First-principles data

* CsGaS₂-mC16 (space group C2/c): SCAN (remark: doubtful: it includes the strain energy of another functional's geometry) formation energy -1.3 eV/atom
* hexagonal CsZnBr₃ (space group P6₃/mmc): MS2 (remark: doubtful: it includes the strain energy of another functional's geometry) formation energy -1.4 eV/atom
* orthorhombic GaAl₃SbAs₃ (space group Amm2): PET-OMat-S (machine-learned potential) formation energy -0.3 eV/atom
* orthorhombic ordered Hf₀.₅Zr₀.₅Al₃ (space group Cmcm): r2SCAN formation energy -0.5 eV/atom
* tetragonal CsSeO₄ (space group I4₁/amd): MACE-MPA-0 (machine-learned potential) (remark: doubtful: it relaxed to a cell whose proportions differ from the given one's by over 8%) formation energy -1.0 eV/atom
* monoclinic TaNbS₂Se₂ (space group C2/m): PBE+D3(BJ) formation energy -1.0 eV/atom
* Pd2PtCo3O6 (space group C2/m): PBEsol formation energy -0.9 eV/atom
* monoclinic Hg₃Bi₂S₂Cl₈ (space group C2/m): SCAN (remark: doubtful: it includes the strain energy of another functional's geometry) formation energy -0.8 eV/atom
* monoclinic ScTaGa₂Si₂ (space group C2): PET-OMAD-S (machine-learned potential) formation energy -0.4 eV/atom
* orthorhombic AgBiSCl₂ (space group Cmcm): PBEsol formation energy -0.7 eV/atom
* marcasite-type RuSb2 (space group Pnnm): LDA (remark: doubtful: it includes the strain energy of another functional's geometry) formation energy -0.2 eV/atom; vs expt.: formation enthalpy = -50.39 kJ/mol (powder, high-temperature direct synthesis calorimetry)
* trigonal B₂CTe (space group P3m1), nanosheet, thickness 1 layer: r2SCAN (remark: doubtful: it includes the strain energy of another functional's geometry) formation energy 0.8 eV/atom
* TiW3Ge8 (space group Pm): PBE+rVV10L (remark: doubtful: it includes the strain energy of another functional's geometry) formation energy -0.1 eV/atom
* orthorhombic Sr₄Au₄AsPBi₂ (space group Imm2): PBEsol formation energy -0.8 eV/atom
* trigonal CaV₂As₂ (space group P3̄m1): PET-OMat-S (machine-learned potential) formation energy -0.6 eV/atom
* Zn8S4Se3Te (space group Pm): PBEsol (remark: doubtful: it includes the strain energy of another functional's geometry) formation energy -0.6 eV/atom
* monoclinic ordered MoS₁.₅Se₀.₅ (space group P2₁/m), nanosheet, thickness 1 layer: rev-vdW-DF2 formation energy -0.9 eV/atom
* monoclinic Al₄In₂As₅P (space group Cm): PBE formation energy -0.4 eV/atom
* rhombohedral Fe₃Cu₃Al₂ (space group R3̄m): SevenNet-0 (machine-learned potential) formation energy -0.1 eV/atom
* monoclinic ordered Sb₂S₁.₅Se₁.₅ (space group Pm): SCAN (remark: doubtful: it includes the strain energy of another functional's geometry) formation energy -0.3 eV/atom
* In2Ga2P3As (space group R3m): PBE+D3 (remark: doubtful: it includes the strain energy of another functional's geometry) formation energy -0.3 eV/atom
* hexagonal ordered Ta₀.₅Nb₀.₅C (space group P6̄m2): r2SCAN (remark: doubtful: it includes the strain energy of another functional's geometry) formation energy -0.6 eV/atom
* monoclinic ordered Ge₀.₇₅Sn₀.₂₅ (space group C2/m): WC (remark: doubtful: it includes the strain energy of another functional's geometry) formation energy 0.1 eV/atom
* CuAu-type NaBi: PBE formation energy -0.3 eV/atom; vs expt.: formation enthalpy = -15.6 kcal/mol (298 K)